DFT-LDA run on trigonal CrMoN2 (space group P3m1), 4/4 SL finished: V/N = 8.7 Å^3/atom
DFT-LDA run on trigonal HfTiSe2Te2 (space group P3m1) finished: V/N = 24.3 Å^3/atom
DFT (PBE) run on cubic cesium hexabromotungstate(IV) (Cs2WBr6) (space group Fm-3m) finished: V/N = 37.6 Å^3/atom; vs expt.: volume = 34.34 Å³/atom (diffraction)
rigid-ion Morse (force field) run on orthorhombic SnSiO4 (space group Pmn2_1) finished: V/N = 10.1 Å^3/atom
SevenNet-0 (machine-learned potential) run on orthorhombic MgZnCd2O4 (space group Pmma), 2/2 SL finished: V/N = 12.2 Å^3/atom
MACE-MPA-0 (machine-learned potential) run on orthorhombic FeCoPt2Pd2Ni2 (space group Pmmm), 2/2 SL finished: V/N = 13.6 Å^3/atom
DFT (PBEsol) run on FeCoNi (space group I4mm) finished: V/N = 10.6 Å^3/atom
DFT (PBE) run on orthorhombic Pd2GeSi (space group Pmn2_1) finished: V/N = 15.8 Å^3/atom
PET-OMat-S (machine-learned potential) run on beta-strontium disilicide (space group I4_1/amd) finished: V/N = 23.0 Å^3/atom; vs expt.: volume = 22.63 Å³/atom (diffraction)
DFT-LDA run on orthorhombic K2PtSeS (space group Pmmm), 1/1 SL finished: V/N = 23.9 Å^3/atom
PBEsol+D3(BJ) run on trigonal GeSSe (space group P3m1) finished: V/N = 19.6 Å^3/atom
EAM (force field) run on hexagonal Co2AgPd (space group P-6m2), 2/2 SL finished: V/N = 13.7 Å^3/atom
r2SCAN meta-GGA run on tetragonal Al6SnAu (space group P4/nmm), 2/2 SL finished: V/N = 17.4 Å^3/atom
DFT (PBEsol) run on rhombohedral Zn2C2Co3Ni3 (space group R-3m), 1/1 SL finished: V/N = 10.1 Å^3/atom
r2SCAN meta-GGA run on orthorhombic MoWGe2Si2 (space group Cmm2), 2/2 SL finished: V/N = 14.2 Å^3/atom
DFT-LDA run on rhombohedral Mo2P2O (space group R-3m) finished: V/N = 17.3 Å^3/atom
DFT (PBE) run on tetragonal Ba2TiRuO6 (space group P4/mmm) finished: V/N = 13.1 Å^3/atom
DFT-LDA run on trigonal WMoSeSTe2 (space group P3m1), 2/2 SL finished: V/N = 20.7 Å^3/atom
MACE-MPA-0 (machine-learned potential) run on tetragonal Mg2TlInH6 (space group P4/mmm), 2/2 SL finished: V/N = 12.7 Å^3/atom
PET-OMAD-S (machine-learned potential) run on monoclinic InGa3As2SbP (space group Pm), 1/1 SL finished: V/N = 24.8 Å^3/atom
CHGNet 0.3.0 (machine-learned potential) run on MgZnO2 (space group P3m1), 1 + 1 superlattice finished: V/N = 12.3 Å^3/atom
DFT (PBEsol) run on orthorhombic Fe2NiPt (space group Pmmm) finished: V/N = 12.2 Å^3/atom
DFT (PBEsol) run on monoclinic CoPdPtNi2 (space group Pm), 1/1 SL finished: V/N = 12.4 Å^3/atom
DFT (PBEsol) run on rocksalt caesium bromide finished: V/N = 46.6 Å^3/atom